{"compound": "RbTlPuCl6", "space_group": "P-31c", "method": "r²SCAN+rVV10", "site moments (Pu) [μB]": 3.86}
{"compound": "SrBiIn2O6", "space_group": "R3", "method": "r²SCAN", "elastic constant (C15) [GPa]": -6.8}
{"compound": "Ce2O3", "space_group": "P-3m1", "method": "r²SCAN+U", "gap slope with pressure [meV/GPa]": -27.2, "computed gap slope with log volume [eV]": 3.29, "computed least direct gap slope with log volume [eV]": 3.29, "log moment slope with log volume": 0.13, "hydrostatic bulk modulus [GPa]": 121, "experimental value": "bulk modulus 111 GPa (powder, high-pressure X-ray diffraction)"}
{"compound": "Ti6Co16Si7", "space_group": "Fm-3m", "method": "r²SCAN", "elastic constant (C11) [GPa]": 375, "elastic constant (C12) [GPa]": 113, "elastic constant (C44) [GPa]": 117}
{"compound": "Pd4Pt5Ag2", "space_group": "C2/m", "method": "r²SCAN", "states at Fermi level with spin-orbit coupling [per eV per atom]": 1.07}
{"compound": "La3Cu2Te7", "space_group": "Ama2", "method": "r²SCAN+rVV10", "states at the Fermi level per eV per atom of its element (La 5d)": 0.020, "states at the Fermi level per eV per atom of its element (La 4f)": 0.014, "states at the Fermi level per eV per atom of its element (Cu 3d)": 0.044, "states at the Fermi level per eV per atom of its element (Te 5s)": 0.007, "states at the Fermi level per eV per atom of its element (Te 5p)": 0.087}
{"compound": "SrCa3Pt", "space_group": "Cmmm", "method": "r²SCAN", "states at the Fermi level per eV per atom of its element (Sr 4d)": 0.81, "states at the Fermi level per eV per atom of its element (Ca 3d)": 0.43, "states at the Fermi level per eV per atom of its element (Pt 5d)": 0.096}
{"compound": "Sr2Rh5Ge4", "space_group": "Fmmm", "method": "r²SCAN", "nearest neighbours (Rh–Ge) [Å]": 2.43, "nearest neighbours (Sr–Ge) [Å]": 3.32}
{"compound": "PdSiSb", "space_group": "P21/c", "method": "r²SCAN", "elastic constant (C46) [GPa]": 2.0}
{"compound": "PdPtAuSn", "space_group": "I-4m2", "method": "r²SCAN", "states at the Fermi level per eV per atom of its element (Pd 4d)": 0.51, "states at the Fermi level per eV per atom of its element (Pt 5d)": 0.52, "states at the Fermi level per eV per atom of its element (Au 5d)": 0.098, "states at the Fermi level per eV per atom of its element (Sn 5s)": 0.11, "states at the Fermi level per eV per atom of its element (Sn 5p)": 0.51}
{"compound": "Sc3Ni2PdGa3", "space_group": "P-62m", "method": "r²SCAN", "states at the Fermi level [per eV per atom]": 0.60}
{"compound": "K2Re3Se6", "space_group": "C2/c", "method": "r²SCAN shifted to the HSE06 gap", "refractive index at 589 nm (perpendicular to the bc plane)": 3.19, "refractive index at 589 nm (along b)": 3.27, "refractive index at 589 nm (along c)": 3.32}
{"compound": "Cs2RbCdH5", "space_group": "I4/mcm", "method": "r²SCAN", "mean electron mass [m_e]": 0.51}
{"compound": "Y2RhZn16", "space_group": "R3m", "method": "r²SCAN", "energy of formation [eV/atom]": -0.32}
{"compound": "Ti2RhPt", "space_group": "C2/m", "method": "r²SCAN", "states at Fermi level with spin-orbit coupling [per eV per atom]": 0.78, "cohesive energy with spin-orbit coupling [eV/atom]": 5.81}
{"compound": "AgAl(SeO3)2", "space_group": "Pna21", "method": "r²SCAN", "field gradient Vzz (Ag) [×10²¹ V/m²]": -6.52, "field gradient's asymmetry (Ag)": 0.75, "field gradient Vzz (Al) [×10²¹ V/m²]": -0.77, "field gradient's asymmetry (Al)": 0.28, "quadrupole coupling size (Al) [MHz]": 2.74, "highest NQR line (Al) [MHz]": 0.810}
{"compound": "NbMn2Co3", "space_group": "Cmmm", "method": "r²SCAN", "states at the Fermi level [per eV per atom]": 0.36}
{"compound": "LaWFe11", "space_group": "Imm2", "method": "r²SCAN", "sizes of spin moments (with spin-orbit coupling, La) [μB]": 0.30, "sizes of spin moments (with spin-orbit coupling, W) [μB]": 0.69, "net spin moment (with spin-orbit coupling) [μB per formula unit]": 26.53}
{"compound": "LaNiRhGaSb", "space_group": "P4/nmm", "method": "r²SCAN", "quadrupole coupling size (Sb) [MHz]": 39.4, "highest NQR line (Sb) [MHz]": 11.8}
{"compound": "Rb6TeO6", "space_group": "R-3", "method": "r²SCAN", "bulk modulus [GPa]": 24}
{"compound": "BaCaLa2Co", "space_group": "P4/mmm", "method": "r²SCAN", "net moment [μB/atom]": 0.00}
{"compound": "Ca2(O2)F5", "space_group": "Cmmm", "method": "r²SCAN shifted to the HSE06 gap", "refractive index at 589 nm (along a)": 2.84, "refractive index at 589 nm (along b)": 2.84, "refractive index at 589 nm (along c)": 1.44}
{"compound": "C10H18O4", "space_group": "P-1", "method": "HSE06", "computed least direct gap [eV]": 5.15, "computed band gap with spin-orbit coupling [eV]": 4.95}
{"compound": "TiVI6", "space_group": "P-31m", "method": "r²SCAN+U+rVV10", "nearest neighbours (Ti–I) [Å]": 2.76, "nearest neighbours (V–I) [Å]": 2.81}